formula  symmetry  case  theory  remark  result  lab value
ordered Ta0.5Nb0.5W  #225  -  GGA-PBEsol  without LO-TO splitting  highest zone-center phonon 235 cm-1  -
S (sulfur)  #67  under 2 GPa  HSE06+D3  -  theoretical band gap 1.53 eV  S (orthorhombic, Fddd) at ambient pressure: band gap 2.6 eV
CuMnAs  #129  biaxially strained by -1% in the (001) plane  MS-B86bl  not the ground state  density of states within about 0.2 eV of the Fermi level 0.521 states/eV per atom; spin polarisation near the Fermi level -17.70 %; largest spin moment on one atom 3.391 μB  CuMnAs (tetragonal Cu2Sb type, P4/nmm): ordered moment 3.6 μB (film, for Mn, 300 K, neutron diffraction)
Ba3S2Se  #164  -  GGA-PBEsol  -  lowest optical phonon at the zone centre (negative if imaginary) 62.83 cm⁻¹; mean electronic relative permittivity 5.178; mean linear thermal expansion coefficient at 300 K 12.88 10⁻⁶/K; thermal expansion coefficient across the c axis at 300 K 12.95 10⁻⁶/K; thermal expansion coefficient along the c axis at 300 K 12.73 10⁻⁶/K; mean Grüneisen parameter at 300 K 1.400  -
Ga2Al2N3P  #35  -  GGA-PBEsol  -  transverse speed of sound in a polycrystal 4.397 km/s; elastic Debye temperature 620.1 K  -
Cu3SbTe2S2  #35  -  HSE06 hybrid DFT  -  density of states within about 0.4 eV of the Fermi level 0.190 states/eV per atom; energy of mixing from Cu3SbS4 and Cu3SbTe4 in the P-43m structure 47.24 meV/atom  -
ZrSiO4  I41/amd  +1.5% biaxial strain in the (110) plane  GGA-PBEsol  -  static dielectric constant 13.4  unstrained ZrSiO4 (zircon, I41/amd): static permittivity 12.5
Hg2Te2SeS3  Cm  -  HSE06+D3  -  theoretical band gap 1.21 eV  -